First-principles data

Formula	Symmetry	Case	Method	Volume per atom [A^3/atom]	experiment
Pt3Y2Si	P21/c	no spin	r2SCAN	19.2	-
MgSO4	I-4	-	PBE	17.9	MgSO4 (Pnma): volume = 11.39 Å³/atom (300 K, diffraction)
VCr2Se3	P63/mcm	-	r2SCAN	18.7	-
Au6MgSb	Fm-3m	-	r2SCAN+rVV10	18.1	-
In4BaTe3	I4/mcm	-	r2SCAN+rVV10	33.0	-
PtIrThSi2	P4/nmm	-	r2SCAN	17.5	-
NaVO5P	Cmme	-	r2SCAN	12.8	NaVO5P (P21/c): volume = 11.10 Å³/atom (293 K, diffraction)
Lu12Mg3Ni2	I4/mmm	-	r2SCAN	25.5	-
Hf2Ni	Fddd	-	PBE	18.0	Hf2Ni (I4/mcm): volume = 17.95 Å³/atom (diffraction)
SbAsTe3	P1	-	r2SCAN+rVV10	32.5	-
ScCoNi4	F-43m	-	r2SCAN	12.3	-
RhUB4	Pbam	-	r2SCAN	10.3	-
LaTeF	P63/mmc	-	HSE06	24.1	-
CuOs2Ta5	R-3m	-	PBE	16.4	-
SnSr2S4	Ama2	-	r2SCAN+rVV10	26.7	volume = 26.61 Å³/atom (diffraction)
Pt2HoGe	Pnma	-	PBE	18.4	-
CrAlLi2O4	P2/m	-	r2SCAN+U	8.4	-
SnGe8Si	I-4m2	no spin	r2SCAN	23.6	-
LuMn5Bi6	R-3	-	r2SCAN	25.6	-
scheelite YLiF4	-	-	r2SCAN+rVV10	11.8	volume = 11.93 Å³/atom (diffraction)
YHBr	R-3m	-	rev-vdW-DF2	20.0	-
BiGdLa	I4/mmm	-	r2SCAN	33.3	-
CsCl-type TlBr	Pm-3m	-	PBE	33.3	volume = 31.52 Å³/atom (diffraction)
PtRb2As2	Cmcm	-	HSE06	31.4	-
wolframite TaInO4	P2/c	-	r2SCANh	12.0	volume = 11.98 Å³/atom (diffraction)
HgCu2Cl4	P-42m	-	HSE06	25.0	-
NbTiC2	R-3m	-	r2SCAN	10.7	-
MnZrSb	F-43m	-	r2SCAN	21.1	-
Mn3Ta6O11	P-3m1	-	r2SCAN	12.2	-
CrV5O6	P-1	-	r2SCAN+U	10.2	-
AcZn2GeSi	I4mm	-	r2SCAN+rVV10	20.2	-
AlW4Ta3	I4/mmm	-	PBE	16.8	-